Calculated properties

Mg-doped layered hexagonal ZnO (66.7% of cation sites, layers held flat), lattice-matched in plane to wurtzite (0001), biaxially strained by +2%, one SQS supercell (Mg32Zn16O48)
functional: HSE06 on r2SCAN+rVV10 geometries
remark: this method missed its lab check
calculated band gap (counting any defect levels): 4.14 eV

Sc- and Ta-codoped o-HfO2 (Pca2₁), Sc at 6.25% and Ta at 6.25% of the cation sublattice, zero pressure, one Hf28Sc2Ta2O64 SQS
functional: HSE06
remark: not checked against measurements
calculated band gap (counting any defect levels): 5.45 eV

La-doped rutile TiO2 with 2 La replacing Ti and 1 O vacancy per 8 formula units, most stable configuration found, (110)-oriented film, +2% in-plane biaxial strain, P1 symmetry
functional: HSE06 on r2SCAN+rVV10 geometries
remark: not checked against measurements; the rutile cell is partly reconstructed; for one orientation of the dopants
calculated band gap: 4.21 eV

antipolar orthorhombic (Pbca) ZrO2 with Ca on 3.12% of the cation sites and compensating vacancies on 1.56% of the O sites, clamped to the polar phase's (111) plane at -1% biaxial strain, in its own lowest orientation, one quasi-random Zr31CaO63 cell
functional: HSE06 on r2SCAN+rVV10 geometries
remark: not checked against measurements
calculated band gap (counting any defect levels): 5.22 eV

zinc blende GaN with Er on 50% of the cation sites, stress-free, one quasi-random Ga24Er24N48 cell
functional: HSE06 on r2SCAN+rVV10 geometries
remark: this method missed its lab check; 4f levels left out
calculated band gap (counting any defect levels): 2.84 eV

wurtzite Al0.83Sc0.17N with 50% Ga on the cation sublattice, zero pressure, one Ga24Al16Sc8N48 SQS
functional: HSE06
remark: this method missed its lab check
calculated band gap (counting any defect levels): 4.17 eV

0°-aligned MoSe2/MoSe2 bilayer (bottom layer AbA, top layer BcB), biaxial strain ε = +4%, site order: bottom to top, uppercase = anion
functional: HSE06 on r2SCAN+rVV10 geometries
remark: not checked against measurements
calculated band gap: 0.89 eV

GaN (wurtzite), Zn content 16.7% and Nb content 8.33% of cation sites, stress-free, single Ga36Zn8Nb4N48 special quasirandom structure, lowest-barrier path found without constraints for polarization reversal in 48 formula units
functional: HSE06 on r2SCAN+rVV10 geometries
calculated band gap (at the transition state): 1.92 eV

Pca2_1 ZrO2:(Al,Ce) with 6.25% Al and 3.12% Ce on the cation sublattice and 1.56% charge-compensating V_O on the O sublattice, zero pressure, one Zr29Al2CeO63 SQS
functional: PBEsol
remark: not checked against measurements
calculated band gap (counting any defect levels): 1.76 eV

wurtzite AlN with Si on 6.25% of the cation sites and compensating vacancies on 2.08% of the cation sites, (0001) film at -2% biaxial strain, one quasi-random Al44Si3N48 cell
functional: r2SCAN+rVV10
remark: the same calculation in HSE06 missed its lab check
calculated band gap (counting any defect levels): 3.36 eV

zinc blende GaN with Sc on 66.7% of the cation sites, stress-free, one quasi-random Sc32Ga16N48 cell
functional: LDA
remark: the same calculation in HSE06 missed its lab check
calculated band gap (counting any defect levels): 2.48 eV

AbbA BaC structure of the antiparallel (AP) bilayer with PtS2 above GaS, sites labeled bottom to top, uppercase for anions and lowercase for cations, strained to the same lattice parameter
functional: HSE06 on r2SCAN+rVV10 geometries
remark: not checked against measurements
calculated band gap: 2.23 eV

calcium-doped tetragonal HfO2 (space group P42/nmc) with Ca on 3.12% of its cation sites and compensating vacancies on 1.56% of its O sites, in-plane lattice fixed to the polar phase's (111) plane at +3% biaxial strain, most stable orientation of this phase, one Hf31CaO63 special quasirandom structure
functional: r2SCAN+rVV10
remark: not checked against measurements; the tetragonal cell is distorted, and is tetragonal only on average
calculated band gap (counting any defect levels): 4.47 eV

Pca2_1 HfO2:(Y,Sc) with 6.25% Y and 6.25% Sc on the cation sublattice and 3.12% charge-compensating V_O on the O sublattice, zero pressure, one Hf28Y2Sc2O62 SQS
functional: HSE06 on r2SCAN+rVV10 geometries
remark: not checked against measurements
calculated band gap (counting any defect levels): 5.20 eV

wurtzite GaN with 8.33% Sc on the cation sublattice, (0001) epitaxial film, +1% biaxial strain, alloy modeled by one Ga44Sc4N48 SQS
functional: LDA
remark: the same calculation in HSE06 missed its lab check
calculated band gap (counting any defect levels): 2.19 eV

Ti4Sr5O13 (Ccce)
functional: HSE06 on r2SCAN+rVV10 geometries
calculated band gap: 3.38 eV
measured: Ti4Sr5O13 (I4/mmm): band gap 3.37 eV (film, 48.4 nm, in the basal plane, ellipsometry and reflectivity)

Pca2_1 Hf0.5Zr0.5O2:(La,Al) with 6.25% La and 6.25% Al on the cation sublattice and 3.12% charge-compensating V_O on the O sublattice, stress-free boundary conditions, one quasirandom Hf14Zr14La2Al2O62 simulation cell, whole-cell polarization switching that swaps polar and spacer layers
functional: HSE06 on r2SCAN+rVV10 geometries
remark: the polar phase is strongly distorted; includes an atom's hop to another site
calculated band gap (at the transition state): 5.27 eV

Y-substituted Pbca ZrO2 (antipolar orthorhombic), Y/(all cations) = 6.25%, compensating O vacancy site fraction = 1.56%, in-plane lattice fixed to the polar phase's (001) plane at +3% biaxial strain, most stable orientation of this phase, one Zr30Y2O63 special quasirandom structure
functional: HSE06 on r2SCAN+rVV10 geometries
remark: not checked against measurements
calculated band gap (counting any defect levels): 4.96 eV

polar orthorhombic HfO2 (space group 29) with cation-site Sr at 3.12% and compensating O vacancies on 1.56% of the O sublattice, (111) film under +1% biaxial strain, one quasirandom Hf31SrO63 supercell, lowest of the unconstrained polarization-reversal paths found, 32 f.u. reversed
functional: HSE06 on r2SCAN+rVV10 geometries
calculated band gap (at the transition state): 6.03 eV

Gd-doped layered hexagonal AlN (16.7% of cation sites, layers held flat), lattice-matched in plane to wurtzite (0001), biaxially strained by -1%, one SQS supercell (Al40Gd8N48)
functional: r2SCAN+rVV10
remark: the same calculation in HSE06 missed its lab check; 4f levels left out
calculated band gap (counting any defect levels): 2.71 eV

HfO2:Ti (Pca2₁, Ti on 6.25% of cation sites), (001) epitaxial film, +1% biaxial strain, alloy modeled by one Hf30Ti2O64 SQS
functional: LDA
remark: not checked against measurements
calculated band gap (counting any defect levels): 3.01 eV

polar orthorhombic (Pca21) Hf0.5Zr0.5O2 with Sc on 6.25% of the cation sites and compensating vacancies on 1.56% of the O sites, (001) film at 0% biaxial strain, one quasi-random Hf15Zr15Sc2O63 cell, uniform polarization reversal with oxygen crossing the cation planes, through Pbcm
functional: HSE06 on r2SCAN+rVV10 geometries
calculated band gap (at the transition state): 4.93 eV

monoclinic P21/c ZrO2 doped with 12.5% Ti on the cation sites, in-plane lattice fixed to the polar phase's (111) plane at -2% biaxial strain, most stable orientation of this phase, one Zr28Ti4O64 special quasirandom structure
functional: HSE06 on r2SCAN+rVV10 geometries
remark: not checked against measurements; the monoclinic phase is strongly distorted
calculated band gap (counting any defect levels): 4.90 eV

polar orthorhombic Hf0.5Zr0.5O2 (space group 29) with cation-site Al at 6.25% and compensating O vacancies on 1.56% of the O sublattice, in-plane lattice fixed to the polar phase's (001) plane at +3% biaxial strain, most stable orientation of this phase, one Hf15Zr15Al2O63 special quasirandom structure
functional: r2SCAN+rVV10
remark: not checked against measurements
calculated band gap (counting any defect levels): 3.95 eV